Calculated properties

We ran DFT-r2SCAN on PdPt6Cu (Fm-3m) and found that its total magnetic moment per atom is 0.00 μB per atom.

We ran DFT-r2SCAN on GdMgPt (P-62m) and found that its total magnetic moment per atom is 2.52 μB per atom. Experiment gives it a saturation moment per atom of 2.407 μB (saturation magnetization).

We ran HSE06+D3 on BiSbS3 (Pnma) and found that its total magnetic moment per atom is 0.00 μB per atom.

We ran DFT-HSE06 on SrFe2(P2O7)2 (P-1) and found that its total magnetic moment per atom is 0.00 μB per atom.

When Ca23PdHf4O32 (Cmmm) is calculated with DFT-r2SCAN, the total magnetic moment per atom is 0.00 μB per atom.

When Pb2WO5 (C2/m) is calculated with r2SCAN+rVV10, the total magnetic moment per atom is 0.00 μB per atom.

When TiMn2B4 (Immm) is calculated with DFT-PBEsol, the total magnetic moment per atom is 0.53 μB per atom.

We ran DFT-r2SCAN on Ag2MgSnTe4 (I-42m) and found that its total magnetic moment per atom is 0.00 μB per atom.

When TaNb4Ga3 (I4/mcm) is calculated with DFT-r2SCAN, the total magnetic moment per atom is 0.00 μB per atom.

When Cs3Cu2Br6 (I4/mmm) is calculated with DFT-r2SCAN, the total magnetic moment per atom is 0.00 μB per atom.

We ran DFT-PBEsol on BaRhSb2 (Cmcm) and found that its total magnetic moment per atom is 0.00 μB per atom.

We ran DFT-r2SCAN on ScZr2N3 (C2/m) and found that its total magnetic moment per atom is 0.00 μB per atom.

We ran r2SCAN+rVV10 on RbAuBi2 (P2/m) and found that its total magnetic moment per atom is 0.00 μB per atom.

We ran DFT-HSE06 on ordered CuGa0.5Al0.5Se2 (I-4) and found that its total magnetic moment per atom is 0.00 μB per atom.

When ordered Mg0.2Hg0.8O (P3m1) is calculated with r2SCAN+rVV10 (remark: the magnetic order is undecided), the total magnetic moment per atom is 0.01 μB per atom.

We ran DFT-r2SCAN on Ca3Pt2P3 (Cmcm) and found that its total magnetic moment per atom is 0.00 μB per atom.

When Na3LaTa4O12F2 (R-3m) is calculated with DFT-r2SCAN, the total magnetic moment per atom is 0.00 μB per atom.

When Na12Cd7In (R-3) is calculated with r2SCAN+rVV10, the total magnetic moment per atom is 0.00 μB per atom.

When Cu2MnTe3 (P2_1/m) is calculated with DFT-r2SCAN, the total magnetic moment per atom is 0.58 μB per atom.

We ran DFT-r2SCAN on ZnGaPS (Pmn2_1) and found that its total magnetic moment per atom is 0.00 μB per atom.

We ran DFT-PBEsol on La3Hg (P63/mmc) and found that its total magnetic moment per atom is 0.00 μB per atom.

When Sr6SnO8 (Fm-3m) is calculated with DFT-HSE06, the total magnetic moment per atom is 0.00 μB per atom.

When BaYAgSe3 (Cmcm) is calculated with r2SCAN+rVV10, the total magnetic moment per atom is 0.00 μB per atom.

We ran DFT-r2SCAN on Sr3Ga3N5 (C2/c) and found that its total magnetic moment per atom is 0.00 μB per atom.